Crystal  Symmetry  Method  Volume per atom [Å³ per atom]  observed
tetragonal TaMn₃Pd₁₂  #123  DFT (r2SCAN)  14.9  -
orthorhombic NdNiGa₂  #65  r²SCAN+rVV10  18.6  volume 19.02 Å³/atom (diffraction)
Ba8La  I4/mmm  DFT (r2SCAN)  62.7  -
orthorhombic LiNb₂O₅  #63  hybrid DFT (HSE06)  12.5  -
stannite Cu₂ZnGeTe₄  -  DFT (PBEsol)  26.6  -
orthorhombic Ca₇Tl₃N₂  #65  DFT (r2SCAN)  24.5  volume 24.67 Å³/atom (diffraction)
tetragonal AcRh₂Sn₂  #129  DFT (r2SCAN)  22.7  -
Sr3GaGe3  C2/m  DFT (r2SCAN)  26.8  -
cubic Sc₂ZrAg  #225  DFT (r2SCAN)  21.6  -
orthorhombic Sr₂AuGe₃  #69  DFT (r2SCAN)  25.0  -
rhombohedral Ho₂MnOs₃  #166  DFT (r2SCAN)  17.7  -
triclinic Sn₃WO₆  #1  DFT (r2SCAN)  22.0  -